DFT results

Calculations on Sc2InN (space group P6_3/mmc, #194) with DFT (LDA) yield a D(E) averaged from about 0.2 eV below to about 0.2 eV above EF of 0.560 states/eV per atom.

Calculations on Sr2Ni3P4 (space group P-4m2, #115) (lattice parameters set to Ca2Ni3P4 values) with DFT-HSE06 yield a D(E) averaged from about 0.2 eV below to about 0.2 eV above EF of 0.339 states/eV per atom.

Calculations on NbRh3 (space group Pm-3m, #221) with HSE12 yield a D(E) averaged from about 0.2 eV below to about 0.2 eV above EF of 0.310 states/eV per atom and a mean magnitude of the group velocity on the Fermi surface of 7.523 10⁵ m/s.

Calculations on PdPtSi2 (space group Pmn2_1, #31) (lattice parameters set to CoPtSi2 values) with AM05 yield a D(E) averaged from about 0.2 eV below to about 0.2 eV above EF of 0.254 states/eV per atom.

Calculations on MgSn2 (space group R-3m, #166) with DFT (LDA) yield a D(E) averaged from about 0.2 eV below to about 0.2 eV above EF of 0.309 states/eV per atom and a mean magnitude of the group velocity on the Fermi surface of 8.538 10⁵ m/s.

Calculations on Zr2N2Te (space group P6_3/mmc, #194) ((0001) biaxial strain, ε∥ = +2%, ε⊥ = 0) with DFT-HSE06 yield a D(E) averaged from about 0.2 eV below to about 0.2 eV above EF of 0.044 states/eV per atom, an E(ε) − E(0) of 13.93 meV atom⁻¹ and an average in-plane normal stress (+ tensile, − compressive) of 6.415 GPa.

With DFT-PBEsol, we obtain for Rb2SrIn (space group P4/mmm, #123) (remark: doubtful) a D(E) averaged from about 0.2 eV below to about 0.2 eV above EF of 1.274 states/eV per atom and a mean magnitude of the group velocity on the Fermi surface of 2.481 10⁵ m/s.

Calculations on 1T-niobium ditelluride (P = 1 GPa) with optB86b-vdW yield a D(E) averaged from about 0.2 eV below to about 0.2 eV above EF of 0.683 states/eV per atom and a mean magnitude of the group velocity on the Fermi surface of 4.342 10⁵ m/s.

With GAM, we obtain for Cr2In (space group I4/mmm, #139) a D(E) averaged from about 0.2 eV below to about 0.2 eV above EF of 1.018 states/eV per atom and a mean magnitude of the group velocity on the Fermi surface of 2.424 10⁵ m/s.

In the lab, unstrained MnPd2In (Fm-3m) shows an ordered moment of 4.3 μB (powder, for Mn, neutron diffraction). Calculations on L21 MnPd2In (+1.5% biaxial strain parallel to (001)) with DFT-r2SCAN yield a D(E) averaged from about 0.2 eV below to about 0.2 eV above EF of 0.420 states/eV per atom, a mean magnitude of the group velocity on the Fermi surface of 8.378 10⁵ m/s, a near-EF spin polarization of -18.94 %, a largest single-site spin moment (m_max) of 4.313 Bohr magnetons, an E(ε) − E(0) of 0.974 meV atom⁻¹ and an average in-plane normal stress (+ tensile, − compressive) of 0.720 GPa.

With r2SCAN+rVV10, we obtain for hexagonal zirconium monoxide (+5.4% shear deformation between [0001] and [1-100]) a D(E) averaged from about 0.2 eV below to about 0.2 eV above EF of 0.032 states/eV per atom, an E(ε) − E(0) of 16.67 meV atom⁻¹ and a τ_shear of 7.720 GPa.

With WC, we obtain for RhPdZnAl (space group P4mm, #99) a D(E) averaged from about 0.2 eV below to about 0.2 eV above EF of 0.319 states/eV per atom and a mean magnitude of the group velocity on the Fermi surface of 5.771 10⁵ m/s.